With DFT (r2SCAN), we obtain for the Sr-Zn compound SrZn2 (P6/mmm, #191) a volume per atom of 25 A^3/atom. Experimentally, SrZn2 (Imma) has a volume of 24.28 Å³/atom (diffraction).
Calculations on the Nb-Rh-Ni compound NbRhNi2 (P4/mmm, #123) with DFT (r2SCAN) yield a calculated energy band gap of 0.0 eV.
With DFT-PBEsol, we obtain for hafnium nickel silicide (HfNi9Si2) (P4/mmm, #123) an average DOS within approximately ±0.4 eV of the Fermi level of 0.577 states/eV per atom.
With HSEsol, we obtain for the (10-10) surface of Sc4PdNi3 (R-3m) (6.5 Å film) (remark: doubtful: it includes the strain energy of another functional's geometry) a surface formation energy of 1.7 J/m².
Calculations on a freestanding sheet of Pb2BaC2O6F2 (R-3m, #166) (2-layer stack) with HSE12s yield an IP of 6.1 eV.
Calculations on an antimony substitutional on sulfur (Sb_S) (site 1 of 4) in Al3Ga5Se4S4 (P3m1, #156) (substituted fraction x = 1/12) with r2SCAN+D3(BJ) (remark: doubtful) yield a net spin magnetic moment per cell of 0.125 Bohr magnetons and a largest single-site spin moment (m_max) of 0.030 Bohr magnetons.
Calculations on the Au-Ag compound Au3Ag2 (I4/mmm, #139) with DFT-PBEsol yield a minimum optical phonon frequency ω_min at the Γ point (imaginary modes negative) of 50.19 cm-1.
Calculations on Cu4AuAgI4Br4 (Imm2, #44) with MS-PBEl (remark: doubtful: it includes the strain energy of another functional's geometry) yield an enthalpy of mixing ΔH_mix from the Cmm2 end members AgCu2I2Br2 and AuCu2I2Br2 of 0.208 meV atom⁻¹.
With PBEsol+DMFT, we obtain for iron cobalt germanide (FeCoGe4) (Cmmm, #65) a largest paramagnetic-state d-shell local moment at long times of 0.434 Bohr magnetons, a largest instantaneous d-shell magnetic moment of 1.680 Bohr magnetons and an effective mass enhancement of 1.480.
With DFT (r2SCAN), we obtain for Sc8MnFeCu6 (Fmmm) a volume per atom of 17 A^3/atom.
With DFT (LDA), we obtain for a freestanding sheet of Sn3S5Se (P31m, #157) (2-layer stack) an electron band mass of 0.35 mₑ.
Calculations on the (100) surface of Zr-Zn-Al compound Zr2ZnAl (I4/mmm, #139) (slab thickness = 8.6 Å) with DFT (r2SCAN) yield a surface formation energy of 1.7 J/m².
With hybrid DFT (HSE06), we obtain for the Ti-V-Pt compound TiV5Pt2 (P-4m2, #115) an E_form of -0.6 eV per atom.
Calculations on a tungsten substitutional on zirconium (W_Zr) in zirconium silver selenide (Zr2AgSe4) (I4_1/amd, #141) (substituted fraction x = 1/8) with optB86b-vdW (remark: doubtful: the average over energy may be far from the value at the Fermi level itself, and can even change the other way) yield an average DOS within approximately ±0.4 eV of the Fermi level of 0.265 states/eV per atom.
Calculations on a cadmium substitutional on mercury (Cd_Hg) (site 5 of 5) in Zn2Hg5Se2Te5 (Cm, #8) (substituted fraction x = 1/15) with MACE-MPA-0 (machine-learned potential) yield an energy of substitution of -0.6 eV.
Calculations on an iron substitutional on cobalt (Fe_Co) (next to 9 Co and 3 Cu) in Co-Ni-Cu compound Co3Ni3Cu (R3m, #160) (x_Fe = 16.7%) with DFT-PBEsol yield an average DOS within approximately ±0.4 eV of the Fermi level of 1.149 states/eV per atom, a degree of spin polarisation around E_F of -53.65 %, a net spin magnetic moment per cell of 13.75 Bohr magnetons and a largest single-site spin moment (m_max) of 2.053 Bohr magnetons.
Calculations on L1₂-ordered AgPt3(311) surface (slab thickness = 7.1 Å) with HSEsol yield a workfunction of 5.4 eV.
Calculations on the Hf-In compound HfIn2 (I4_1/amd, #141) with DFT-PBEsol yield an average DOS within approximately ±0.4 eV of the Fermi level of 0.384 states/eV per atom, a Hill-averaged shear modulus G_H of 47.63 GPa, an aggregate Young's modulus Y (VRH) of 122.5 GPa, a single-crystal elastic constant C11 of 145.7 GPa, a single-crystal elastic constant C12 of 73.61 GPa and a single-crystal elastic constant C13 of 66.73 GPa.
Calculations on NpAsS (P4/nmm, #129) with hybrid DFT (HSE06) yield an average DOS within approximately ±0.2 eV of the Fermi level of 0.239 states/eV per atom, a degree of spin polarisation around E_F of 46.36 % and a largest single-site spin moment (m_max) of 3.506 Bohr magnetons.
With DFT (r2SCAN), we obtain for tantalum nitride (Ta4N3) (Fmmm, #69) a volume per atom of 12 A^3/atom.
With optPBE-vdW, we obtain for the (110) surface of tantalum tungsten carbide (Ta5WC6) (C2/m, #12) (slab thickness = 8.9 Å) a workfunction of 4.1 eV.
Calculations on a rubidium substitutional on cesium (Rb_Cs) (next to 1 Cl and 5 I) in ordered CsCl0.25I0.75 (Cmmm, #65) (substituted fraction x = 1/16) with DFT (r2SCAN) yield an a-axis lattice constant of 10.73 angstrom, a b lattice parameter of 15.18 angstrom, a c-axis lattice parameter of 5.347 angstrom, an average bond length at the dopant site (6 nearest neighbors) of 3.690 angstrom and a relative change in mean atomic volume of -0.936 %.
Calculations on FeSeS(010) surface (P2_1/c, #14) (slab thickness = 11.0 Å) with PBEsol+U (remark: doubtful: it includes the strain energy of another functional's geometry) yield a surface formation energy of 1.1 J/m².
Calculations on the (110) surface of BaMg3 (Fm-3m) (11.0 Å film) with N12-SX yield a calculated energy band gap of 0.0 eV.